{"formula": "Ga3Sc2AlPN5", "sg": "P3", "case": "+3% biaxial strain in the (11-20) plane", "xc": "LDA", "theoretical band gap [eV]": 2.12}
{"formula": "PtHgIn", "sg": "P3m1", "case": "ordered P3m1 structure with 33% unlike-atom pairs", "xc": "PBEsol", "enthalpy of formation [eV atom⁻¹]": -0.23}
{"formula": "hexagonal chromium disilicide", "case": "uniaxially strained by -1.2% along [0001]", "lab value": "unstrained CrSi2 (C40, P6222): band gap = 0.35 eV (thermal gap, resistivity and Hall effect)", "xc": "LDA", "theoretical band gap [eV]": 0.30}
{"formula": "c-boron nitride", "case": "at 4.5 GPa", "lab value": "BN (F-43m) at ambient pressure: volume = 5.91 Å³/atom (diffraction)", "xc": "r2SCAN+D3(BJ)", "average volume per atom [Å³ per atom]": 5.8}
{"formula": "TaAsI", "sg": "P-6m2", "xc": "PBE", "near-Fermi-level density of states (DOS, window half-width ≈ 0.4 eV) [states/eV per atom]": 0.697}
{"formula": "LiAu2", "sg": "P-3m1", "case": "biaxially strained by +1.2% in the (0001) plane", "xc": "SevenNet-l3i5 (machine-learned potential)", "remark": "without LO-TO splitting", "top zone-centre optical mode [cm-1]": 412}
{"formula": "NbW3O8", "case": "sheet", "xc": "PBE", "near-Fermi-level density of states (DOS, window half-width ≈ 0.2 eV) [states/eV per atom]": 0.112}
{"formula": "Ga2Al3P2As3", "sg": "Cm", "case": "+1.2% biaxial strain in the (001) plane", "xc": "PBE", "average volume per atom [Å³ per atom]": 22.8}